DFT results

We ran PBEsol+D3(BJ) on Si3As3N (space group P63/m) (remark: doubtful: it includes the strain energy of another functional's geometry) and found that its heat of formation is -0.04 eV per atom. When cesium strontium iodide (space group P1) is calculated with PET-OMat-S+D3(BJ) (machine-learned potential) (remark: doubtful), the heat of formation is -1.92 eV per atom. We ran PET-OMat-S+D3(BJ) (machine-learned potential) on MoSSe (space group P-3m1) and found that its heat of formation is -0.84 eV per atom. We ran RPBE on LaNiBN (space group P4/nmm) (remark: doubtful: it includes the strain energy of another functional's geometry) and found that its heat of formation is -0.87 eV per atom. When rubidium chloride (space group Pm-3m) is calculated with PBEsol+D3, the heat of formation is -2.31 eV per atom. As measured, RbCl (Fm-3m) has a formation enthalpy of -430.5 kJ/mol (298 K, thermochemical table). When Sc4AlInN6 (space group Cmmm) is calculated with DFT (LDA), the heat of formation is -1.72 eV per atom. When Al2InGaTe4 (space group I222) is calculated with PET-OMAD-S (machine-learned potential), the heat of formation is -0.21 eV per atom. When BaSr2Ti3O9 (space group P-3m1) is calculated with DFT-PBEsol (remark: doubtful: it includes the strain energy of another functional's geometry), the heat of formation is -3.26 eV per atom. We ran DFT-PBEsol on Al2AsBi (space group P3m1) and found that its heat of formation is -0.10 eV per atom. When BiSbSe3 (space group R3m) is calculated with PBE+D3(BJ), the heat of formation is -0.33 eV per atom. When monoclinic sodium carbonate is calculated with DFT-PBE, the heat of formation is -1.76 eV per atom. When it is measured, the formation enthalpy is -1131 kJ/mol (298 K). We ran DFT (LDA) on ordered Sr0.75Ca0.25 (space group P63/mmc) and found that its heat of formation is 0.02 eV per atom. When Hf3CoNiSi3 (space group Cmc21) is calculated with SevenNet-l3i5 (machine-learned potential), the heat of formation is -0.88 eV per atom. We ran PET-MAD-S 1.6+D3(BJ) (machine-learned potential) on BiSbS3 (space group Cm) and found that its heat of formation is -0.42 eV per atom. When WMoS2Se2 (space group Pm) is calculated with PET-MAD-S 1.6+D3(BJ) (machine-learned potential), the heat of formation is -0.86 eV per atom. When Ga4Al3InSb8 (space group R3m) is calculated with SevenNet-l3i5 (machine-learned potential), the heat of formation is -0.14 eV per atom. We ran optB88-vdW on Ag4In7Bi (space group Amm2) (remark: doubtful: it includes the strain energy of another functional's geometry) and found that its heat of formation is 0.02 eV per atom. When CrFeAs2 (space group Pmc21) is calculated with SevenNet-l3i5 (machine-learned potential) (remark: doubtful: it relaxed to a cell whose proportions differ from the given one's by over 8%), the heat of formation is -0.24 eV per atom. We ran DFT (r2SCAN) on a two-dimensional crystal of ordered NiSe0.5Te0.5 (space group P4mm) (1-layer-thick film) (remark: doubtful: it includes the strain energy of another functional's geometry) and found that its heat of formation is -0.13 eV per atom. We ran DFT-PBE on monoclinic hafnium oxide (remark: doubtful: it includes the strain energy of another functional's geometry) and found that its heat of formation is -3.61 eV per atom. Experimentally, it has a formation enthalpy of -1113 kJ/mol (monoclinic, 298 K). When PdAuSn2 (space group P-3m1) is calculated with DFT-PBE, the heat of formation is -0.35 eV per atom. When Mg5HgSTe2Se3 (space group Cm) is calculated with DFT-PBE (remark: doubtful: it includes the strain energy of another functional's geometry), the heat of formation is -0.97 eV per atom. We ran RPBE on PtNiGe (space group Pmmn) (remark: doubtful: it includes the strain energy of another functional's geometry) and found that its heat of formation is -0.23 eV per atom. We ran DFT-PBE on AgCu3O2 (space group R-3m) and found that its heat of formation is -0.35 eV per atom. When gallium oxide (space group R-3) is calculated with PW91 (remark: doubtful: it includes the strain energy of another functional's geometry), the heat of formation is -1.77 eV per atom. In experiments on Ga2O3 (β, C2/m), the formation enthalpy is -260.3 kcal/mol, or -2.258 eV/atom (298 K). When TiTaSi4 (space group F222) is calculated with PET-OMAD-S (machine-learned potential), the heat of formation is -0.63 eV per atom. When Zr2TaTiSi8 (space group Cm) is calculated with MACE-MPA-0 (machine-learned potential), the heat of formation is -0.55 eV per atom. When a two-dimensional crystal of CuZnAsBr (space group R3m) (1-layer-thick film) is calculated with DFT (LDA) (remark: doubtful: it includes the strain energy of another functional's geometry), the heat of formation is -0.18 eV per atom. We ran SevenNet-l3i5 (machine-learned potential) on BaSrHfZrO6 (space group P2/m) and found that its heat of formation is -3.29 eV per atom. We ran DFT-PBE on TiNbSi4 (space group Amm2) (remark: doubtful: it includes the strain energy of another functional's geometry) and found that its heat of formation is -0.48 eV per atom. We ran optB86b-vdW on GST124 (space group R3m) (remark: doubtful: it includes the strain energy of another functional's geometry) and found that its heat of formation is -0.11 eV per atom. As measured, GeSb2Te4 (phase not stated) has a formation enthalpy of -92 kJ/mol. We ran PET-OMat-S (machine-learned potential) on K2Cu2Cl3Br3 (space group Cm) and found that its heat of formation is -1.11 eV per atom.